Simulation summary

| Compound | Symmetry | Method | Mean atomic volume [Å³/atom] | measured |
|---|---|---|---|---|
| SbP₂O₇ | Pna2₁, #33 | r2SCAN | 13.2 | SbP2O7 (P21/c): volume = 13.17 Å³/atom (diffraction) |
| Zr2MnFe3 | P63/mmc | r2SCAN | 15.3 | - |
| DyBi₂O₄I | P4/mmm, #123 | r2SCAN | 18.5 | volume = 18.23 Å³/atom (diffraction) |
| Hf₃Zr₄P₈ | C2/m, #12 | r2SCAN | 19.2 | - |
| RbAg₂AuSe₂ | Pnnm, #58 | r2SCAN+rVV10 | 26.7 | - |
| TeSeO₄ | Pmmn, #59 | r2SCAN+rVV10 | 15.5 | TeSeO4 (P1): volume = 15.14 Å³/atom (diffraction) |
| Y₆Ga₂S | P2₁/c, #14 | r2SCAN | 27.1 | - |
| PdPt4Ag | P4/mmm | r2SCAN | 15.5 | - |
| MnTaS₄ | P2/m, #10 | r2SCAN+rVV10 | 19.7 | - |
| TiWMn₂ | P4/mmm, #123 | r2SCAN | 13.1 | - |
| KLiSbCl₆ | P3̄1c, #163 | r2SCAN+rVV10 | 27.8 | - |
| Li3HfV2Se6 | C2/m | r2SCAN | 19.4 | - |
| LiCe₂I₆ | P1̄, #2 | r2SCAN+rVV10 | 40.3 | - |
| La₂PdZnAs₂O₂ | P4̄m2, #115 | r2SCAN | 18.8 | - |
| Sc₃TaN₄ | Cmmm, #65 | r2SCAN | 11.0 | - |
| Gd₇Pd₃ | P6₃mc, #186 | r2SCAN | 27.7 | volume = 27.07 Å³/atom (diffraction) |
| ZnMnF₄ | Cc, #9 | r2SCAN+U | 11.6 | - |
| Eu(NH₃)₂Cl₂ | C2/m, #12 | r2SCAN+rVV10 | 15.0 | - |
| Cu(H₃PO₄)₂(H₂PO₄)₂ | P1̄, #2 | r2SCAN+rVV10 | 9.2 | - |
| La₂Mg₄PdPt | Amm2, #38 | r2SCAN | 23.6 | - |
| RbPdCr₂O₈ | P3̄, #147 | r2SCAN | 15.1 | - |
| Ca2Ir2Al | C2/c | r2SCAN | 20.8 | - |
| Ba2Ga3Sn | Pmm2 | r2SCAN | 30.4 | - |
| SrSn₄ | Cmcm, #63 | r2SCAN | 29.0 | volume = 28.32 Å³/atom (293 K, diffraction) |
| SrLaB₁₂ | P4/mmm, #123 | r2SCAN | 10.3 | - |
| MgZr4Zn3 | P4/mmm | r2SCAN | 19.1 | - |
| SrZrRuO₆ | P3̄1c, #163 | r2SCAN | 14.5 | - |
| Rb₃PaSe₈ | I4̄2m, #121 | r2SCAN+rVV10 | 32.9 | - |
| RbLiVCl₆ | P312, #149 | r2SCAN+U+rVV10 | 27.4 | - |
| CoPdAl₂ | P4/mmm, #123 | r2SCAN | 13.0 | - |
| V₂AuN | R3̄m, #166 | r2SCAN | 12.3 | - |
| marcasite-type CrSb₂ | - | r2SCAN | 23.4 | volume = 22.59 Å³/atom (diffraction) |